Calculated properties

crystal & symmetry & case & functional & remark & computed smallest direct gap [eV] & experiment \\
\hline
gray selenium & - & 6 GPa & PBE+D3 & doubtful: the gap is so narrow that the bands may be crossed or inverted & 0.152 & Se (P3221) at ambient pressure: smallest direct gap = 1.95 eV (at an unstated temperature) \\
SnGeSb4Te8 & C2/m & +2% biaxial strain in the (100) plane, other dimensions held & rev-vdW-DF2 & - & 0.164 & - \\
CdZnTe2 & Pmn21 & - & PBE+D3 & - & 1.080 & - \\
Sr2HfSnO6 & P4/mmm & 5 GPa & PBE0@PBE & - & 5.830 & - \\
fluorite hafnium dioxide & - & - & GW (G0W0@PBEsol) & - & 5.368 & HfO2 (monoclinic, P21/c): smallest direct gap = 5.61 eV (powder, 300 K, diffuse reflectance) \\
pyrochlore-type scandium disilicate & - & 6 GPa & HSE03 & - & 5.575 & - \\
Pb2SnHfO6 & R3m & -1.5% [11-20] uniaxial strain & HSE06@PBE & doubtful: the step to a band edge, which was taken from another method's bands, may not hold here & 4.501 & - \\
La2Y2Lu2O9 & P3m1 & +1.2% [0001] uniaxial strain & HSEsol & - & 5.253 & - \\
Cs2Sn2Br3I3 & Pmmm & - & DFT-PBE & - & 0.425 & Cs2Sn2Br3I3 (alloy, Pm-3m): band gap = 1.56 eV (diffuse reflectance) \\
Mg2SeTe & R3m & - & HSE03 & - & 2.409 & - \\
SnSe & Cmcm & -1% uniaxial strain along [100] & vdW-DF-C09 & - & 0.522 & unstrained SnSe (orthorhombic layered, Pnma): smallest direct gap = 1.06 eV (single crystal, 300 K, spectroscopic ellipsometry) \\
AlSi2NbO8 & I-4m2 & - & DFT-HSE06 & - & 5.092 & - \\